Within GGA-PBEsol, monoclinic SrGa2As2 [P21/c] (-1% biaxial strain in the (001) plane) is found to have a longest Sr bond length in the first coordination shell of 3.930 Å and a lattice strain Δd/d_0 of the (001) planes of 0.889 %.

Within r2SCAN meta-GGA, cubic Mg2PbZrO6 [Fm-3m] is found to have a mean atomic volume of 14.0 A^3/atom.

Al3InN4 [I4/mmm] (+2.4% uniaxial strain along [001]) was studied in HSE06@PBE, where its calculated energy gap equals 3.19 eV.

Within SevenNet-l3i5 (machine-learned potential), Ge2Bi2Te5 [Cm] (-2% uniaxial strain along [010]) is found to have a mean atomic volume of 33.2 A^3/atom.

orthorhombic Ti3NbO8 [Immm] was studied in SevenNet-l3i5 (machine-learned potential), where its modulus of rigidity (Hill average) equals 89.79 GPa and its E_VRH equals 235.4 GPa.

Within GGA-PBEsol, an atomically thin sheet of Sc2PCl2I is found to have an average nearest-neighbor distance of 2.573 Å, a z_max − z_min of the atomic positions of 8.661 Å, a unit cell dimension a of 3.701 Å, a unit-cell parameter b of 7.223 Å and an average distance from the Sc site to the atoms in its nearest-neighbour shell of 2.744 Å.

hexagonal Li6ZnS4 [P63mc] was studied in PET-OMAD-S (machine-learned potential), where its formation energy from the elements equals -1.22 eV per atom.

cubic SrTiO3 [Pm-3m] (+2.25% uniaxial strain along [111]) was studied in optB88-vdW, where its energy difference ΔE with respect to the unstrained lattice equals 5.423 meV per atom and its uniaxial stress (tension positive) equals 6.477 GPa.

monoclinic YAlN2 [C2/m] was studied in PET-OMAD-S (machine-learned potential), where its B_0 equals 130 GPa.

monoclinic ordered Ge0.25Si0.75 [P2/m] (+0.5% uniaxial strain along [100]) was studied in GFN1-xTB (tight binding), where its energy difference ΔE with respect to the unstrained lattice equals 0.253 meV per atom and its uniaxial stress (tension positive) equals 0.715 GPa.

Within PET-OMat-S (machine-learned potential), rhombohedral SbAlPAs [R3m] is found to have a mean atomic volume of 28.4 A^3/atom.

Within PBE+U, rhombohedral ScBi2FeO6 [R3] (+2% biaxial strain in the (0001) plane) is found to have a magnetic moment per atom of 0.50 Bohr magnetons per atom.

VPt2Se4Te2 [P-3m1] (-2% biaxial strain in the (0001) plane) was studied in PBE+D3(BJ), where its magnetic moment per atom equals 0.16 Bohr magnetons per atom.

Within GGA-PBEsol, cubic WO3 (-2% uniaxial strain along [110]) (remark: without LO-TO splitting) is found to have an ω_max(Γ) of 598 cm⁻¹.

Within PBE+D3, trigonal GaAlAsSb [P3m1] (at 2 GPa) is found to have a calculated energy gap of 0.00 eV.

alpha-Fe2O3 [R-3c] (+1.5% biaxial strain in the (0001) plane) was studied in GGA-PBE, where its energy difference ΔE with respect to the unstrained lattice equals 3.911 meV per atom and its mean biaxial stress (tension positive) equals 4.346 GPa.

Within GGA-PBE, baddeleyite-type HfO2 is found to have a calculated minimum direct energy gap of 4.022 eV. As measured, it has a smallest direct gap of 5.61 eV (monoclinic, powder, 300 K, diffuse reflectance).

cubic KSrNbSbO6 [F-43m] was studied in MACE-MPA-0 (machine-learned potential), where its longitudinal sound velocity v_l (polycrystalline) equals 5.928 km/s, its aggregate shear-wave velocity V_S equals 3.470 km/s and its Θ_D (elastic) equals 474.1 K.

tetragonal Cs2RbI3 [I4/mmm] (+1.5% uniaxial strain along [001]) was studied in HSE06@PBE, where its calculated minimum direct energy gap equals 4.833 eV.

6H-SiC (started as P63mc (form 2)) was studied in r2SCAN meta-GGA, where its formation energy from the elements equals -0.36 eV per atom. Experiment gives SiC (P63mc) a formation enthalpy of -65.2 kJ/mol, or -0.338 eV/atom (6H, 298 K).

Within PET-MAD-S 1.6 (machine-learned potential), trigonal Sn2GeC [P3m1] is found to have a modulus of rigidity (Hill average) of 38.80 GPa, an E_VRH of 98.63 GPa, a single-crystal elastic constant C11 of 117.8 GPa, a single-crystal elastic constant C12 of 39.96 GPa, a single-crystal elastic constant C13 of 43.40 GPa and a single-crystal elastic constant C33 of 165.3 GPa.

Within GGA-PBE, pre-perovskite PbTiO3 [I4/m] (+0.75% biaxial strain in the (001) plane) is found to have a m_e* of 1.08 m_e.

hexagonal AuCuSn2 [P-6m2] (-3% uniaxial strain along [1-100], other dimensions held) was studied in GGA-PBEsol, where its average nearest-neighbor distance equals 2.614 Å, its shortest Au–neighbor distance in the first coordination shell equals 2.615 Å and its longest Au bond length in the first coordination shell equals 2.846 Å.

Within vdW-DF-cx, tetragonal MgGeO2 [P4/nmm] (remark: doubtful) is found to have a harmonic average of the effective mass of holes over crystal directions of 1.588 m_e.

tetragonal Sc3InAl2N6 [P4mm] was studied in PET-MAD-S 1.6 (machine-learned potential) (remark: without LO-TO splitting), where its ω_max(Γ) equals 814 cm⁻¹.

Within GGA-PBE, trigonal Sn3SeTe2 [P-3m1] (-1.2% biaxial strain in the (0001) plane) is found to have an energy difference ΔE with respect to the unstrained lattice of 1.917 meV per atom and a mean biaxial stress (tension positive) of -0.809 GPa.

Within WC, CaCu5-type GdCo5 (-3% uniaxial strain along [0001]) is found to have a calculated energy gap of 0.00 eV.

Within DFT-LDA, tetragonal Cs2AuPCl6 [P4/mmm] (remark: doubtful: the k-mesh, or the interpolation on it, may be too coarse) is found to have a density of states at the Fermi level of 0.141 states/eV per atom.

Within GGA-PBEsol, monoclinic Li2TiO3 is found to have a calculated minimum direct energy gap of 3.229 eV.

Within DFT-LDA, hexagonal In2MnFeO6 [P-6m2] (+3.38% shear strain between [0001] and [1-100]) (remark: doubtful) is found to have a mean density of states in a window of roughly ±0.2 eV centred on E_F of 0.100 states/eV per atom and a spin polarisation of the electronic states near the Fermi level of -38.40 %.

Within r2SCAN meta-GGA, rhombohedral Ga3B2Sb5 [R3m] is found to have a mean atomic volume of 24.4 A^3/atom.

Within DFT-LDA, rhombohedral PbSnAs2 [R3m] (remark: doubtful: it includes the strain energy of another functional's geometry) is found to have a formation energy from the elements of 0.10 eV per atom.